DFT results

- ordered HgSe0.5Te0.5 (space group R3m), neutral Te antisite on the Se site (Te_Se) (site 2 of 2), relative to the pure elements, supercell of 32 atoms: HSE (remark: doubtful: it includes the strain energy of another functional's geometry) formation energy 0.0 eV
- vanadium(V) oxide (space group Fdd2), N incorporated on the O sublattice (N_O) (site 1 of 3), 3.33% N substitution: r2SCAN+rVV10 net spin moment of the cell 1 μB, largest spin moment on one atom 0.631 μB
- PtPdAgB (space group R3m): r²SCAN calculated band gap 0.0 eV
- Al2BP2As (space group I-4m2), (100) surface, 9.1 Å film: r²SCAN mean distance to the nearest neighbour 2.192 Å, distance between the film's outermost nuclei 8.178 Å, shortest distance between two atoms 1.934 Å
- MgScPdNi (space group F-43m): r²SCAN density of states within about 0.4 eV of the Fermi level 0.591 states/eV per atom
- La2Cu3AuAs4 (space group C222): optPBE-vdW density of states within about 0.4 eV of the Fermi level 0.233 states/eV per atom
- Sn2TiO4 (space group P4_2/mbc), As incorporated on the Sn sublattice (As_Sn), 1 of 8 replaced: DFT-LDA (remark: doubtful) net spin moment of the cell 0.434 μB, largest spin moment on one atom 0.100 μB
- ordered Sr0.5Ca0.5Ni2F6 (space group C2/m): BLYP (remark: doubtful: it includes the strain energy of another functional's geometry) formation energy -2.7 eV/atom
- CuBiSF2 (space group Cmcm), neutral Cu antisite on the Bi site (Cu_Bi), supercell size: 30 atoms: DD-r2SCANH+SOC (remark: doubtful) calculated widest gap near the Fermi level 1.382 eV
- ZnSi3O7 (space group Cc), neutral Zn monovacancy (V_Zn), supercell size: 44 atoms: r²SCAN net spin moment of the cell 2 μB, largest spin moment on one atom 0.693 μB
- 6H-BaRuO3 (space group P63/mmc), Rb substituting for Ba (site 1 of 2), 1 in 6: optPBE-vdW density of states within about 0.4 eV of the Fermi level 0.710 states/eV per atom
- ordered In0.5Ga0.5P0.5Sb0.5 (space group Cm), (010) slab, d_slab = 8.5 Å: MS-B86bl calculated band gap 1.2 eV
- TiNiO3 (space group R3c): WC (remark: not the ground state) largest spin moment on one atom 1.508 μB; vs measured: TiNiO3 (R-3): ordered moment = 2.25 μB (for Ni)
- thortveitite-type scandium disilicate, Zn incorporated on the Si sublattice (Zn_Si), 1 of 8 replaced: r2SCAN+rVV10 calculated widest gap near the Fermi level 4.284 eV, calculated gap between filled and empty levels 0.260 eV
- CuTiGe (space group I4/mmm), Al substituting for Ge, 1 in 18: r2SCAN+D3(BJ) density of states within about 0.4 eV of the Fermi level 0.415 states/eV per atom
- FrAuSe (space group Cmcm), (100) slab, d_slab = 7.3 Å: r²SCAN surface energy 0.2 J/m2
- BaPdCl4 (space group Pbcn), Sb incorporated on the Pd sublattice (Sb_Pd), 1 of 4 replaced: r²SCAN net spin moment of the cell 1 μB, largest spin moment on one atom 0.689 μB
- CuAsO4 (space group I-4), neutral Cu antisite on the As site (Cu_As), supercell size: 24 atoms: HSE calculated widest gap near the Fermi level 1.822 eV, calculated gap between filled and empty levels 1.822 eV, net spin moment of the cell 4 μB, largest spin moment on one atom 0.839 μB
- Zr5Cu2Al (space group I4/mmm), (100) slab, d_slab = 8.6 Å: r²SCAN density of states within about 0.2 eV of the Fermi level 1.057 states/eV per atom
- Ti5In, (010) film, thickness of about 12 Å, with substitution of the outermost Ti by Nb: HSE12 density of states within about 0.2 eV of the Fermi level 0.835 states/eV per atom
- Sc6In2O (space group Fm-3m), (111) slab, d_slab = 10.3 Å: GGA-PBEsol calculated band gap 0.0 eV
- Sc3Mn2PdGe3 (space group Amm2): GGA-PBEsol (remark: not the ground state) bulk modulus 112 GPa
- NiAuIn2 (space group P-3m1): AM05 calculated band gap 0.0 eV
- BaBi2O6 (space group P-31m): GGA-PBEsol volume 17 Å³/atom